First-principles data

MnFe11Ir4 in Pm-3m
functional: WC
net spin moment: 2.2 μ_B/atom

CuFeCoSnGe in Pmma, spins parallel
functional: DFT (PBEsol)
net spin moment: 0.3 μ_B/atom

Pt5Ni4Ag in P4/mmm
functional: BEEF-vdW
net spin moment: 0.4 μ_B/atom

Co3Cu5 in P4mm
functional: DFT (PBEsol)
net spin moment: 0.6 μ_B/atom

FeCo2Pd in P4/mmm
functional: r2SCAN-L
net spin moment: 1.6 μ_B/atom

cobalt aluminide in P213, at the lattice parameters of PtAl
functional: DFT (PBEsol)
net spin moment: 0.4 μ_B/atom

NiWO4 in P2/c
functional: PBEsol+U
remark: not the ground state
net spin moment: 0.3 μ_B/atom

NiAlF6 in R-3
functional: DFT (r2SCAN)
net spin moment: 0.4 μ_B/atom

Co5Pt6 in Immm
functional: HSEsol
remark: doubtful: it relaxed to a cell whose proportions differ from the given one's by over 8%
net spin moment: 1.2 μ_B/atom

Co2BiO6 in P-31m
functional: hybrid DFT (HSE06)
net spin moment: 0.1 μ_B/atom

FeCo2NiPd in P1
functional: MS1
remark: doubtful: the cells may be in different spin or electronic states, so their differences needn't come from the stated change
net spin moment: 1.5 μ_B/atom

Mn3Pb in P4mm
functional: mBEEF
net spin moment: 0.0 μ_B/atom

Heusler MnFe2Si
functional: hybrid DFT (HSE06)
remark: doubtful: the run may have ended in a false, metastable or unconverged electronic or spin state
net spin moment: 1.9 μ_B/atom
lab value: saturation moment per atom 0.4625 μB (2 K, spontaneous magnetization)

Cu2CoPbSe4 in I-42m
functional: vdW-DF-cx
net spin moment: 0.3 μ_B/atom

manganese dihydride in I4/mmm
functional: DFT-LDA
remark: not the ground state
net spin moment: 0.0 μ_B/atom

Zr5Mn4Ru in P4/mmm
functional: mBEEF
remark: doubtful: the run may have ended in a false, metastable or unconverged electronic or spin state
net spin moment: 0.7 μ_B/atom

Ni2In-type MnNiSi
functional: HISS
net spin moment: 1.4 μ_B/atom
lab value: MnNiSi (Pnma): saturation moment per atom 0.773 μB (300 K, at 20 kOe)

Cs2MnF2Cl4 in I4/mmm
functional: DFT (PBEsol)
net spin moment: 0.3 μ_B/atom

CrZn3 in I4/mmm, spins alternating (100) planes
functional: DFT (r2SCAN)
net spin moment: 0.0 μ_B/atom

manganese aluminum boride MAB phase in Cmmm
functional: HISS
net spin moment: 0.3 μ_B/atom

MoTlO4 in Cmmm
functional: DFT-LDA
net spin moment: 0.1 μ_B/atom

iron digermanide in C2/m
functional: hybrid DFT (HSE06)
net spin moment: 0.4 μ_B/atom

FeNi2Ga in Fm-3m, two-up, two-down spin sequence
functional: optB86b-vdW
net spin moment: 0.0 μ_B/atom
lab value: FeNi2Ga (orthorhombic martensite): saturation moment per atom 0.792 μB (5 K)

Mn2AgSnS4 in I-42m
functional: DFT (r2SCAN)
net spin moment: 0.0 μ_B/atom

Mg2V3O8 in C2/m
functional: GAM
net spin moment: 0.1 μ_B/atom

ZrMn4In in F-43m, spins parallel
functional: DFT (PBEsol)
net spin moment: 0.4 μ_B/atom

Fe2Pt6CuAg in Cm
functional: v2-sregTM
net spin moment: 0.8 μ_B/atom

FeCoPd6 in P4/mmm, -0.75% biaxial strain in the (001) plane
functional: DFT (PBEsol)
net spin moment: 0.9 μ_B/atom

vanadium(III) fluoride in Pm-3m, parallel spins
functional: AM05
net spin moment: 0.5 μ_B/atom

MoCo5 in Cmmm
functional: BEEF-vdW
net spin moment: 0.9 μ_B/atom

Fe2Pt7 in P-31m, +1.5% uniaxial strain along [0001], other dimensions held
functional: WC
net spin moment: 0.9 μ_B/atom

BaInVF6 in P312
functional: hybrid DFT (HSE06)
net spin moment: 0.2 μ_B/atom